DFT results

Within DFT (r2SCAN), AgCdGaTe3 (Cm, no. 8) is found to have a calculated VBM–CBM gap of 0.3 eV. SrSnTeO6 (P312, no. 149) was studied in hybrid DFT (HSE06), where its calculated VBM–CBM gap equals 4.6 eV. SiAsS (P-1, no. 2) was studied in HSE06 with spin-orbit coupling, where its calculated VBM–CBM gap equals 1.9 eV. barium yttrium oxide (BaY2O4) (Pnma, no. 62) was studied in r2SCANh, where its calculated VBM–CBM gap equals 4.7 eV. Within hybrid DFT (HSE06), CsSbF6 (R-3) is found to have a calculated VBM–CBM gap of 7.5 eV. BaNdAl3O7 (Cmm2, no. 35) was studied in hybrid DFT (HSE06) (remark: 4f levels left out), where its calculated VBM–CBM gap equals 6.0 eV. Within hybrid DFT (HSE06), MnBO3 (C2/c) is found to have a calculated VBM–CBM gap of 2.6 eV. Cd5OS4 (Cmc21) was studied in DD-r2SCANH with spin-orbit coupling, where its calculated VBM–CBM gap equals 2.3 eV. Within hybrid DFT (HSE06), europium(II) fluoride (EuF2) (Fm-3m, no. 225) is found to have a calculated VBM–CBM gap of 2.5 eV. Measurements on NdGaO3 (Pnma) find a band gap of 3.8 eV (single crystal). orthorhombic neodymium gallate was studied in hybrid DFT (HSE06) (remark: 4f levels left out), where its calculated VBM–CBM gap equals 5.6 eV. In the lab, InO(OH) (Pmn21) shows an optical gap of 3.7 eV (at an unstated temperature, by diffuse reflectance, on a powder). Within HSE06+D3, indium oxyhydroxide (InO(OH)) (Pmn21, no. 31) is found to have a calculated VBM–CBM gap of 3.7 eV. Within DD-r2SCANH with spin-orbit coupling, tetragonal yttrium pyrogermanate is found to have a calculated VBM–CBM gap of 7.3 eV. Within DFT (r2SCAN), CuBe2GaTe4 (I-4) is found to have a calculated VBM–CBM gap of 1.1 eV. Mg2PbN (P63/mmc) was studied in DFT (r2SCAN), where its calculated VBM–CBM gap equals 0.0 eV. Within hybrid DFT (HSE06), Ag2HgSnTe2Se2 (C2, no. 5) is found to have a calculated VBM–CBM gap of 0.5 eV. BiInO4 (Cmmm, no. 65) was studied in DFT (r2SCAN), where its calculated VBM–CBM gap equals 0.0 eV.